hexagonal ReWSe4 [P-6m2]; rev-vdW-DF2; average volume per atom: 20.4 Å³ per atom
hexagonal AlTa [P-6m2]; DFT (PBEsol); average volume per atom: 16.9 Å³ per atom
zinc-blende AgBr; GFN1-xTB (tight binding); average volume per atom: 31.6 Å³ per atom [experimental value: AgBr (Fm-3m): volume 24.07 Å³/atom (diffraction)]
B4 MgSe; SevenNet-0 (machine-learned potential); average volume per atom: 27.0 Å³ per atom
TaVS5 [Pm], at 5 GPa; DFT (PBE); average volume per atom: 19.5 Å³ per atom
cubic AuRb [Pm-3m]; PET-OMAD-S (machine-learned potential); average volume per atom: 32.8 Å³ per atom [experimental value: volume 34.41 Å³/atom (293 K, diffraction)]
tetragonal SnZr2Sr3O9 [P4/mmm], under 4 GPa; rigid-ion Morse (force field); average volume per atom: 13.8 Å³ per atom
W2Ti2Si3Ge [Pmm2], -1% biaxial strain in the (010) plane; PET-OMat-S (machine-learned potential); average volume per atom: 14.8 Å³ per atom